Calculated properties

formula	space group	system	functional	unit cell dimension a [Å]	unit-cell parameter c [Å]	ρ_calc [g/cm³]	avg. NN distance rNN [Å]	min. N–1NN distance [Å]	distance from nitrogen to the furthest atom in its first coordination sphere [Å]	experiment
MgCN2	R-3m	at 12 GPa	DFT (r2SCAN)	3.114	13.98	2.728	1.441	1.217	1.217	MgCN2 (R-3m) at ambient pressure: a = 3.273, c = 14.128 Å (powder X-ray diffraction)